First-principles data

crystal  space group  case  method  remark  volume [Å³ per atom]  experiment
iron rhodium silicide (FeRh₄Si₂)  R3̄m, #166  -  LDA  -  13.2  -
AuInS2  P42/m  -0.5% biaxial strain in the (001) plane  r²SCAN  doubtful: it relaxed to a cell whose proportions differ from the given one's by over 8%  29.5  -
CsHTe  P21/m  at 2 GPa  PBEsol  -  29.1  -
molybdenum tungsten selenide (Mo₃WSe₈)  R3m, #160  -  GFN1-xTB (tight binding)  doubtful: it relaxed to a cell whose proportions differ from the given one's by over 8%  19.6  -
Ga2 S1 Te1  P3̄m1, #164  [11̄00] axis strained uniaxially by -1.6%  HSE06+D3  -  26.1  -
zirconium tungsten carbide (Zr₂WC₂)  P4/mbm, #127  -  PBEsol  -  12.7  -
SbGaO2Se  P4mm  -1.5% biaxial strain in the (001) plane  MS2  -  16.1  -
Al5 As7 Ga3 P1  R3m, #160  -  r²SCAN  -  22.5  -
Pd-Pb compound Pd₃Pb₄  C2/m, #12  -  SevenNet-0 (machine-learned potential)  -  24.0  -
magnesium cadmium telluride (MgCdTe₂)  Amm2, #38  [010] axis strained uniaxially by +1%  r²SCAN  -  35.1  -
C2 Li2 Mg1 O6  R3̄, #148  -  rSCAN  -  9.0  -
MoAg  Pmma  -  r²SCAN  -  16.3  -
C10H8N6  P21  -  LDA  -  9.6  volume 10.59 Å³/atom (172 K, diffraction)
C₆H₈B₂Te₄  P1̄, #2  pressure: 0.5 GPa  rVV10  -  15.5  -
Bi1 Ge1 Se1  C2/m, #12  -  PET-MAD-S 1.6+D3(BJ) (machine-learned potential)  -  29.9  -
indium mercury sulfide (In₄HgS₃)  P2/c, #13  -  PET-OMAD-S (machine-learned potential)  -  22.9  -
Pt-Ni compound Pt₃Ni₅  R3m, #160  in the ferromagnetic phase  r²SCAN  -  12.8  -
Co-Ag compound Co₄Ag₃  R3̄m, #166  [112̄0] axis strained uniaxially by -0.75%  r²SCAN  -  13.7  -
Sc3IrZn2  I4/mmm  +2% biaxial strain in the (001) plane  r²SCAN  -  18.1  -
Ti2Rh2Co2ZnAl  P-4m2  -  r²SCAN  -  13.0  -
Fe3Pd3Mn2  Pmmm  -  PET-OMat-S (machine-learned potential)  not the ground state  14.0  -
cubic antiperovskite Ba₃SnO  -  -  r²SCANh+SOC  -  32.6  volume 32.34 Å³/atom (diffraction)
S4 Se1 Sn8 Te3  C2/m, #12  [001] axis strained uniaxially by +1%  MACE-MPA-0 (machine-learned potential)  -  28.3  -
In5GaNAs5  Cm  at 4 GPa  LDA  -  23.2  -
zirconium tin carbide (Zr₅Sn₂C₃)  R3̄m, #166  -  r²SCAN  -  17.1  -
GeSe  Pm-3m  -  rSCAN  -  20.7  GeSe (Pnma): volume 22.57 Å³/atom (diffraction)
ε-bismuth oxide  -  [100] axis strained uniaxially by +2%  SevenNet-0+D3(BJ) (machine-learned potential)  -  17.4  unstrained Bi2O3 (Pccn): volume 17.62 Å³/atom (293 K, diffraction)
Hg1 Pb5 S1 Se5  R3, #146  -  PBEsol  -  33.2  -
Magnéli phase violet tungsten oxide  -  ε_biax = -0.75% in the (001) plane  PET-MAD-S 1.6 (machine-learned potential)  -  13.0  unstrained W18O49 (P2/m): volume 13.13 Å³/atom (diffraction)
C₅H₅Br₂N  Pca2₁, #29  pressure: 4.5 GPa  HSE06+D3(BJ)  -  10.7  C5H5Br2N (Pca21) at ambient pressure: volume 13.58 Å³/atom (297 K, diffraction)
carbon dioxide  Pbcn, #60  pressure: 6 GPa  r²SCAN+D3(BJ)  -  10.8  CO2 (Pa-3) at ambient pressure: volume 14.82 Å³/atom (150 K, diffraction)
TiNbCu8  P4/m  -  r²SCAN  -  12.6  -